Simulation summary

| Formula | Space group | Case | Functional | Remark | Result | experimental value |
|---|---|---|---|---|---|---|
| WHfO4 | Cmmm | +1.2% biaxial strain in the (001) plane | WC | - | density of states within about 0.2 eV of the Fermi level 0.728 states/eV per atom | - |
| rhombohedral MoSTe | R3m | - | PBE+D3(BJ) | - | calculated band gap 0.3 eV | - |
| cubic InMo6As | Pm-3 | - | DFT-LDA | - | calculated band gap 0.0 eV | - |
| rhombohedral gallium sesquisulfide | R-3c | +2.4% biaxial strain parallel to (0001) | GGA-PBE | without LO-TO splitting | highest zone-center phonon frequency 328 cm-1 | unstrained Ga2S3 (Cc): highest zone-centre phonon = 411 cm⁻¹ (powder, infrared spectroscopy) |
| orthorhombic Al3In3AsSb5 | Pmm2 | +2% (001) biaxial strain, out-of-plane dimension fixed | r²SCAN | - | mean distance to the nearest neighbour 2.717 Å; shortest distance from Sb to its first shell of neighbours 2.710 Å; longest distance from Sb to its first shell of neighbours 2.843 Å | - |
| cubic diamond (carbon) | - | +2% (001) biaxial strain, out-of-plane dimension fixed | GW (G0W0 from PBE) | - | calculated smallest direct gap 6.942 eV | unstrained C (diamond, Fd-3m): smallest direct gap = 7.35 eV |
| monoclinic Ti5NbC2N2 | C2 | +1% biaxial strain parallel to (001) | r²SCAN | - | calculated band gap 0.0 eV | - |
| wurtzite boron nitride | - | -1.6% biaxial strain parallel to (11-20) | HSE06@PBE | - | calculated smallest direct gap 9.919 eV | BN (hexagonal layered, P63/mmc): smallest direct gap = 6.36 eV (film, 300 K, photocurrent excitation spectroscopy) |
| KNbO3 | Amm2 | -2% uniaxial strain along [100] | GGA-PBE | - | lattice constant a 3.904 Å; lattice constant b 5.844 Å; lattice constant c 5.889 Å; density 4.449 g/cm³; mean distance to the nearest neighbour 2.059 Å; shortest distance from O to its first shell of neighbours 1.862 Å | KNbO3 (perovskite, Amm2): a = 4.007 Å (on the paper's own axes); unstrained KNbO3 (orthorhombic, Amm2): density = 4.621 g/cm³ (single crystal) |
| TaWMoN3 | R3 | +4.5% biaxial strain in the (0001) plane | DFT-LDA | - | calculated band gap 0.0 eV | - |
| Cd4Zn2S5Te | P3m1 | at 2 GPa | PBEsol+D3 | - | calculated band gap 0.4 eV | - |
| orthorhombic ordered Mg0.5Zn0.5O | Ima2 | +2.25% [010] uniaxial strain, lateral dimensions fixed | GGA-PBEsol | - | hole mass (harmonic mean over directions) 0.777 m_e; energy relative to the unstrained cell 3.532 meV/atom; uniaxial stress, positive in tension 4.512 GPa | - |